Computed values

GGA-PBE gives tetragonal ZrPbS in P4/nmm, No. 129 an atomic volume of 22.7 Å³/atom.
SevenNet-l3i5 (machine-learned potential) gives GaAlO3 in Cm (-1% biaxial strain in the (100) plane) an atomic volume of 10.2 Å³/atom.
DFT-LDA gives orthorhombic MgSnO2I2 in Pmm2, No. 25 an atomic volume of 21.4 Å³/atom.
GGA-PBEsol predicts that AuCuSb in P4/nmm has an atomic volume of 18.4 Å³/atom.
GGA-PBE gives orthorhombic Er2Fe3Sn5 in Ibam, No. 72 an atomic volume of 20.5 Å³/atom.
GGA-PBEsol gives rhombohedral CaY2CrO6 in R-3, No. 148 (-1% biaxial strain in the (0001) plane) an atomic volume of 12.3 Å³/atom.
GGA-PBEsol gives cubic Pr2CoTiO6 in Fm-3m, No. 225 an atomic volume of 11.0 Å³/atom.
GGA-PBEsol gives orthorhombic ZrTiSi2 in Pmmn, No. 59 an atomic volume of 16.2 Å³/atom.
PET-MAD-S 1.6 (machine-learned potential) predicts that rhombohedral BaPb3 in R-3m, No. 166 (-1% uniaxial strain along [0001]) has an atomic volume of 34.2 Å³/atom.
GGA-PBE predicts that hexagonal TaNbN2 in P-6m2, No. 187 (+1.2% uniaxial strain along [1-100]) has an atomic volume of 11.0 Å³/atom.
PET-OMat-S (machine-learned potential) predicts that monoclinic SnGeSiS6 in Cc, No. 9 (at 1 GPa) has an atomic volume of 24.6 Å³/atom.
Experimentally, CuTaS3 (Pnma) has a volume of 19.80 Å³/atom (diffraction). r²SCAN gives orthorhombic CuTaS3 in Pnma, No. 62 an atomic volume of 19.9 Å³/atom.
GGA-PBE gives W2Ni3Si Laves phase (-0.5% uniaxial strain along [0001]) an atomic volume of 12.3 Å³/atom.
GGA-PBE predicts that Sm3NiAlS7 in P63 has an atomic volume of 21.2 Å³/atom.
GGA-PBE gives rhombohedral SrZrN2 in R-3m, No. 166 an atomic volume of 14.7 Å³/atom.
DFT-LDA predicts that hexagonal InGaS2 in P-6m2, No. 187 (at 1.5 GPa) has an atomic volume of 21.9 Å³/atom.